W2MoCrN4 (space group P-3m1) (-0.75% uniaxial deformation along [11-20]) was studied in MACE-MPA-0 (machine-learned potential), where its average volume per atom equals 9.7 A^3/atom.
Tl2FBr (space group P4/mmm) was studied in SevenNet-0 (machine-learned potential), where its average volume per atom equals 31.6 A^3/atom.
Within GGA-PBE, Ga5AlAs6 (space group R3) (under biaxial strain of +3.6% in the (0001) plane) is found to have an average volume per atom of 25.3 A^3/atom.
Within MACE-MPA-0 (machine-learned potential), GeSiN2O (space group P1) (P1 atomic arrangement with 64% mixed pairs) is found to have an average volume per atom of 13.2 A^3/atom.
Within optB88-vdW, PbZnSTe (space group P4/mmm) (at 1.5 gigapascals) is found to have an average volume per atom of 26.3 A^3/atom.
CoN (space group F-43m) was studied in GGA-PBE, where its average volume per atom equals 9.6 A^3/atom.
Within GGA-PBE, Co3FeSi4 (space group R3) is found to have an average volume per atom of 11.0 A^3/atom.
HgLi3 (space group I4/mmm) was studied in GGA-PBE, where its average volume per atom equals 17.4 A^3/atom. As measured, HgLi3 (Fm-3m) has a volume of 17.65 Å³/atom (diffraction).
Within GFN1-xTB (tight binding), GeSi5C6 (space group P3m1) (-1.5% uniaxial deformation along [11-20]) is found to have an average volume per atom of 11.3 A^3/atom.
PtPdNi2Si4 (space group Pm) (under biaxial strain of +1.2% in the (001) plane) was studied in r²SCAN, where its average volume per atom equals 13.6 A^3/atom.
MoNb3O8 (space group Cm) (at 6 GPa) was studied in GGA-PBE, where its average volume per atom equals 12.9 A^3/atom.
NbWMo2 (space group P2/m) (under biaxial strain of -2% in the (001) plane) was studied in GGA-PBE, where its average volume per atom equals 16.1 A^3/atom.